Simulation summary

Task: estimate the r2SCAN+rVV10 result for monoclinic MnOF₂·2H₂O (space group C2/m).
Answer: volume 8.0 Å³ per atom

Q: What does r2SCANh give for orthorhombic barium zirconium titanium oxide (Ba₂ZrTiO₆) (space group Amm2)?
A: The volume is 14.0 Å³ per atom.

Q: What does r2SCAN+rVV10 give for hexagonal boron nitride?
A: The volume is 8.8 Å³ per atom.
In the lab, it shows a volume of 9.04 Å³/atom (diffraction).

Task: estimate the HSE06 hybrid DFT result for orthorhombic cesium sodium gold sulfide (CsNa₂AuS₂) (space group Pnnm).
Answer: volume 29.3 Å³ per atom

Q: What does r2SCAN meta-GGA give for tetragonal potassium aluminum telluride (KAlTe₂) (space group I4̄m2)?
A: The volume is 33.2 Å³ per atom.

Q: What does HSE06 hybrid DFT give for double perovskite strontium yttrium tantalate?
A: The volume is 14.0 Å³ per atom.
In the lab, it shows a volume of 14.04 Å³/atom (293 K, diffraction).

Q: What does r2SCAN+U give for trigonal calcium nickel fluoride (Ca₂Ni₃F₁₂) (space group P312)?
A: The volume is 13.0 Å³ per atom.

Task: estimate the r2SCAN meta-GGA result for orthorhombic sodium borofluoride (space group P2₁2₁2₁).
Answer: volume 11.5 Å³ per atom
In the lab, NaBF4 (Cmcm) shows a volume of 12.11 Å³/atom (diffraction).

Q: What does r2SCAN meta-GGA give for orthorhombic tantalum technetium phosphide (TaTcP) (space group Pnma)?
A: The volume is 14.3 Å³ per atom.

Task: estimate the r2SCANh result for YHfO3F (space group Fd-3m).
Answer: volume 11.8 Å³ per atom

Task: estimate the optB86b-vdW result for trigonal bismuth tin telluride (Bi₄SnTe₇) (space group P3̄m1).
Answer: volume 34.2 Å³ per atom

Q: What does DFT (PBE) give for cubic thallium monobromide (space group Pm3̄m)?
A: The volume is 33.3 Å³ per atom.
Experiment gives it a volume of 31.52 Å³/atom (diffraction).

Task: estimate the r2SCAN meta-GGA result for cubic intermetallic MgWRh₆ (space group Fm3̄m).
Answer: volume 14.1 Å³ per atom

Task: estimate the DFT (PBE) result for tetragonal FeBaO₂F (space group P4/mmm).
Answer: volume 13.3 Å³ per atom

Task: estimate the r2SCAN+D4 result for orthorhombic PtOF₂ (space group Cmc2₁).
Answer: volume 11.9 Å³ per atom

Task: estimate the r2SCAN meta-GGA result for BaRuPtAs2 (space group I4/mmm).
Answer: volume 21.8 Å³ per atom